Calculated properties

Q: What does PBEsol give for rhombohedral Cd$_2$Pb$_2$S$_3$Te (R3m)?
A: The calculated minimum direct energy gap is 1.117 eV.

Task: estimate the HSE06 result for Ruddlesden-Popper Ba2ZrO4 (I4/mmm) (-1% uniaxial strain along [100]).
Answer: calculated minimum direct energy gap 4.801 eV

Q: What does WC give for rhombohedral Au$_2$BiCl$_6$Li (R$\bar{3}$)?
A: The calculated minimum direct energy gap is 2.215 eV.

Q: What does HSE06 give for trigonal Ga$_4$In$_2$P$_3$Sb$_3$ (P3m1)?
A: The calculated minimum direct energy gap is 0.322 eV.

Q: What does PBE0 give for monoclinic LaNa$_2$S$_3$ScSe (Pm) (same cell size and shape as Na$_2$YScSeS$_3$)?
A: The calculated minimum direct energy gap is 3.268 eV.

Q: What does PBEsol give for PbTe2 (Pnnm)?
A: The calculated minimum direct energy gap is 0.373 eV.

Measurements on unstrained Cu2S4SiZn (wurtz-stannite, Pmn21) find a smallest direct gap of 3.39 eV (single crystal, E perpendicular to c, extrapolated to 0 K, piezoreflectance).
Q: What does HSE06 give for wurtzite-kesterite Cu$_2$S$_4$SiZn (+0.75% (001) biaxial strain)?
A: The calculated minimum direct energy gap is 3.036 eV.

Q: What does r2SCAN give for orthorhombic PtRb$_2$Se$_2$ (Immm) (+3.6% (100) biaxial strain)?
A: The calculated minimum direct energy gap is 1.812 eV.

Q: What does HSE06 give for hexagonal CsSe$_4$TlY$_2$ (P$\bar{6}$m2) (ε_[0001] = -1%, uniaxial)?
A: The calculated minimum direct energy gap is 3.074 eV.

Q: What does PBEsol give for monoclinic AlNbO4 (C2/m) (+3% uniaxial strain along [010])?
A: The calculated minimum direct energy gap is 3.729 eV.

Q: What does HSE06 give for hexagonal BeSe$_2$Sn (P6$_3$mc)?
A: The calculated minimum direct energy gap is 1.974 eV.

As measured, In0.8Ga0.2As (alloy, zinc blende, F-43m) has a band gap of 0.51 eV (film, 300 K, photoluminescence).
Task: estimate the revPBE0 result for In4GaAs5 (Imm2).
Answer: calculated minimum direct energy gap 0.982 eV

Experiment gives unstrained CuAlSe2 (chalcopyrite, I-42d) a band gap of 2.7 eV (298 K).
Q: What does r2SCAN+rVV10 give for CuAlSe2 (P42/m) (+0.75% biaxial strain in the (001) plane)?
A: The calculated minimum direct energy gap is 3.014 eV.

Q: What does PBEsol0 give for hexagonal CCsFO$_3$Pb (P$\bar{6}$m2) (+1.5% (0001) biaxial strain)?
A: The calculated minimum direct energy gap is 5.801 eV, the strain energy per atom is 1.952 meV per atom and the direction-averaged in-plane stress σ$_{ip}$ (positive for tension) is 1.419 GPa.

Q: What does TASK give for stannite Cu$_2$HgSiTe$_4$?
A: The calculated minimum direct energy gap is 0.570 eV.

Q: What does LDA give for monoclinic As$_3$BrZn$_2$ (C2/c)?
A: The calculated minimum direct energy gap is 1.532 eV.

Task: estimate the HSE06 result for Sr2ScTaO6 (P4/mmm).
Answer: calculated minimum direct energy gap 4.546 eV

Q: What does HISS give for orthorhombic O$_3$PtSr (Imma) (+2% (100) biaxial strain, out-of-plane dimension fixed)?
A: The calculated minimum direct energy gap is 2.153 eV, the strain energy per atom is 14.30 meV per atom and the direction-averaged in-plane stress σ$_{ip}$ (positive for tension) is 9.039 GPa.

Task: estimate the r2SCAN0 result for LiCdSb (P63mc).
Answer: calculated minimum direct energy gap 1.577 eV

Q: What does LC-ωPBE give for trigonal Cd$_3$STe$_3$Zn (P3m1)?
A: The calculated minimum direct energy gap is 5.687 eV.

Task: estimate the HSEsol result for monoclinic Nb$_2$Se$_6$Sr (C2/m).
Answer: calculated minimum direct energy gap 1.175 eV

Task: estimate the DD-RSH-CAM result for rhombohedral Br$_2$IK (R$\bar{3}$m).
Answer: calculated minimum direct energy gap 4.713 eV

Q: What does TM give for trigonal InN$_3$Sc$_2$ (P$\bar{3}$m1) (-3.6% (0001) biaxial strain)?
A: The calculated minimum direct energy gap is 1.855 eV.

Q: What does r2SCAN give for triclinic Cs$_2$SSb$_2$SeTe$_2$ (P1) (same cell size and shape as Rb$_2$Sb$_2$STe$_2$Se)?
A: The calculated minimum direct energy gap is 1.591 eV.